Calculated properties

r2SCAN gives Mg2ScGa3O8 [Cm] a calculated band gap of 3.1 eV.
PBEsol predicts that W2Mo2S3Se5 [P3m1] has a calculated band gap of 0.5 eV.
GLLB-SC gives SnSiC2 [P3m1] (biaxial ε∥ = -0.75%, (0001) plane) a calculated band gap of 2.8 eV.
GFN1-xTB (tight binding) gives SnSi3Ge4 [Amm2] ((001)-plane biaxial strain: -3%, cell clamped out of plane) a calculated band gap of 0.0 eV.
r2SCAN gives the indium gallium arsenide InGa3As4 [P-43m] (biaxial ε∥ = +1.2%, (001) plane) a calculated band gap of 0.4 eV. When In0.25Ga0.75As (alloy, F-43m) is measured, the band gap is 1.18 eV (film, strained on GaAs, optical measurement).
mBJ gives Ag3AsSe3 [R3c] a calculated band gap of 1.0 eV.
PBE0@PBE predicts that Tl2CdSnTe4 [I-42m] (+1.5% uniaxial strain along [110]) has a calculated band gap of 1.6 eV.
LDA predicts that Ge4SSe3 [Pm] has a calculated band gap of 0.7 eV. Experiment gives GeS0.25Se0.75 (alloy, Pnma) a band gap of 1.27 eV (nanostructure, diffuse reflectance).
HSE06 gives PbGeSiO6 [P2] (in the SnGeSiO6 lattice) a calculated band gap of 3.1 eV.
AM05 predicts that TlGaSeTe [Fmmm] (under uniaxial strain of +2% in the [100] direction) has a calculated band gap of 0.5 eV.
HSE06 predicts that ZrGeN2 [P4/mmm] has a calculated band gap of 0.0 eV.
PBEsol predicts that Hg4S3Se [P3m1] (in the Cd4S3Se lattice) has a calculated band gap of 0.0 eV.
PW91 gives a 2D sheet of gallium(II) sulfide (GaS) a calculated band gap of 2.5 eV.
PBEsol predicts that tetragonal PbTiO3 [P4mm] (+2% biaxial strain in the (001) plane) has a calculated band gap of 1.6 eV.
r2SCAN predicts that rock-salt scandium mononitride [Fm-3m] ([110]–[001] shear strain: +2.25%) has a calculated band gap of 0.3 eV. When unstrained ScN (Fm-3m) is measured, the band gap is 0.9 eV.
LAK gives a 2D sheet of SnBiSbTe4 (uniaxial strain of +2% in the sheet plane, transverse to the shortest primitive vector) a calculated band gap of 0.8 eV.